Simulation summary

orthorhombic ordered CdSe$_{0.25}$S$_{0.75}$ (Pmn2$_1$) / r2SCAN+rVV10 / magnetization M: 0.00 μ_B/atom
hexagonal Zr$_5$Sn$_3$B (P6$_3$/mcm) / r2SCAN meta-GGA / bulk modulus B$_0$: 116 GPa
orthorhombic Rb$_2$KAg$_9$Au$_6$ (Cmmm) / r2SCAN meta-GGA / atomic volume: 22.1 Å^3/atom
rhombohedral ZnGe$_2$Se (R3m), (01$\bar{1}$8) slab / r2SCAN+rVV10 (remark: may be polar) / surface energy σ: 0.86 J/m2
monoclinic TaBP$_2$O$_9$ (P2/c) / r2SCAN meta-GGA / shear modulus G: 48 GPa / elastic modulus: 114 GPa
Y2HfO5 (Cmcm), (110) surface / r2SCAN meta-GGA / surface energy σ: 0.89 J/m2
zinc-blende ZnS (F-43m), no spin / r2SCAN+rVV10 / atomic volume: 19.3 Å^3/atom; vs expt.: ZnS (F-43m): volume 19.78 Å³/atom (diffraction)
tetragonal HgZnGeTe$_4$ (I$\bar{4}$), temperature: 600, bands: hse06, carriers: electrons, doping: 19 / strained cells' levels (r2SCAN, without spin-orbit coupling) / electron deformation potential: 1.2 eV
tetragonal ScTi$_4$N$_4$ (I4/m) / DFT (PBEsol) / formation energy per atom: -1.81 eV/atom
tetragonal AgHg$_2$GaTe$_4$ (I$\bar{4}$2m) / HSE06+D3 / formation energy per atom: -0.25 eV/atom
tetragonal Ta$_2$VRe$_2$ (P4/mmm), (105) slab / r2SCAN meta-GGA / surface energy σ: 3.28 J/m2
Ga2Se5 (I4/m), (110) surface / r2SCAN meta-GGA / surface energy σ: 0.17 J/m2
orthorhombic YScSe$_3$ (Pnma), temperature: 300 / Boltzmann equation in r2SCAN / isotropic average of the lattice thermal conductivity at 300 K at the r2SCAN level: 1.7 W/mK / lattice contribution to the thermal conductivity along the least conducting axis at 300 K, calculated by solving the BTE with the r²SCAN functional: 1.55 W/mK / max-to-min anisotropy ratio of the phonon thermal conductivity at 300 K from r²SCAN BTE calculations: 1.25 / mean relative phonon linewidth at 300 K (r2SCAN): 2.3 % / relative coherence contribution to the lattice thermal conductivity at 300 K (BTE, r2SCAN): 16.78 %
brookite (TiO$_2$), (121) slab / r2SCAN meta-GGA / surface energy σ: 0.98 J/m2; vs expt.: TiO2 (brookite, Pbca): mean surface energy 1 J/m² (calorimetry)
corundum-type V$_2$O$_3$, double counting: following, bands: r2scan, kelvin: 600, wavelength: 633 / r2SCAN+DMFT at 600 K with no U on the anions, paramagnetic, from the conductivity under 0.5 eV / effective plasma frequency ω$_p$ from the DMFT optical spectral weight below 0.5 eV: 2.90 eV
tetragonal PtAu$_2$Al$_6$ (I4/mcm) / r2SCAN meta-GGA / lowest principal plasma energy: 6.67 eV / ratio of the second-largest to the largest principal plasma energy: 1
orthorhombic LaNb$_3$O$_8$ (Pmma) / r2SCAN meta-GGA / resistivity–mean free path product: 40.7 10⁻¹⁶ Ω m² / resistivity times electron mean free path along the axis where the product is smallest: 15.3 10⁻¹⁶ Ω m² / resistivity–mean free path product along the least favorable axis: 245.6 10⁻¹⁶ Ω m² / current spin polarization (I$_{maj}$ − I$_{min}$)/(I$_{maj}$ + I$_{min}$): 0.00 %
GaAl3N4 (P63mc), temperature: 300 / r2SCAN meta-GGA / highest principal lattice thermal conductivity (LTC) at 300 K from an r2SCAN phonon BTE calculation: 132.45 W/mK / Tr(κ$_L$)/3 of the isotopically pure material at 300 K (BTE, r2SCAN functional): 134.26 W/mK / 4ph scattering rate Γ$_{4ph}$ normalised by the total rate for heat-carrying modes at 300 K (BTE with r2SCAN force constants): 1.7 % / mean free path above which phonons carry half of the heat at 300 K (Boltzmann transport, r²SCAN): 527.7 nm / aa component of the lattice thermal conductivity tensor at 300 K (BTE with r2SCAN force constants): 127.22 W/mK / lattice thermal cond. κ$_{latt}$ ∥ b (T = 300 K, r2SCAN, Boltzmann eq.): 127.22 W/mK
YTh3C2As2 (R-3m) / DFT (PBEsol) / atomic volume: 21.7 Å^3/atom
β-PbO$_2$ (P4$_2$/mnm) / r2SCAN meta-GGA / atomic volume: 14.2 Å^3/atom; vs expt.: volume 13.87 Å³/atom (diffraction)
monoclinic BeB$_2$O$_4$ (Cc) / HSE06 hybrid DFT / theoretical smallest direct gap: 9.89 eV
BaCaAu4 (P6/mmm), (10-13) surface / r2SCAN meta-GGA / surface energy σ: 0.68 J/m2
LaMg2TaN4 (P3121) / r2SCAN meta-GGA / bulk modulus B$_0$: 108 GPa
orthorhombic ScSbTe$_3$ (Pnma) / r2SCAN+rVV10 / atomic volume: 32.5 Å^3/atom
triclinic CoHf$_3$Ti$_3$TaO$_{16}$ (P1) / r2SCAN+rVV10 / shear modulus G: 68 GPa / elastic modulus: 185 GPa
monoclinic PbSnS$_2$ (P2$_1$/c) / HSE06 hybrid DFT / theoretical smallest direct gap: 1.60 eV
monoclinic ZnInGaGeAs$_4$ (Pc) / HSE06 hybrid DFT / atomic volume: 24.1 Å^3/atom
monoclinic MnIr$_2$Se$_4$ (C2/m) / HSE06 hybrid DFT / theoretical energy band gap: 1.06 eV
cubic Mg$_2$PdSb (F$\bar{4}$3m) / r2SCAN, from the Fermi surface / mean plasma frequency: 5.54 eV
rhombohedral Li$_2$Ca$_3$Ge$_2$Te$_4$Se$_2$ (R$\bar{3}$m) / r2SCAN+rVV10 (remark: without LO-TO splitting) / top zone-centre optical mode: 338 1/cm
cubic Zr$_6$Al$_2$N (Fm$\bar{3}$m) / r2SCAN meta-GGA / theoretical density: 5.86 g cm⁻³ / energy relative to competing phases: 107 meV per atom / cohesive energy E$_c$: 5.76 eV/atom / density of states at the Fermi level: 0.89 per eV per atom
monoclinic BeAlSiO$_3$N (P2$_1$/m) / DFT (PBEsol) / bulk modulus B$_0$: 181 GPa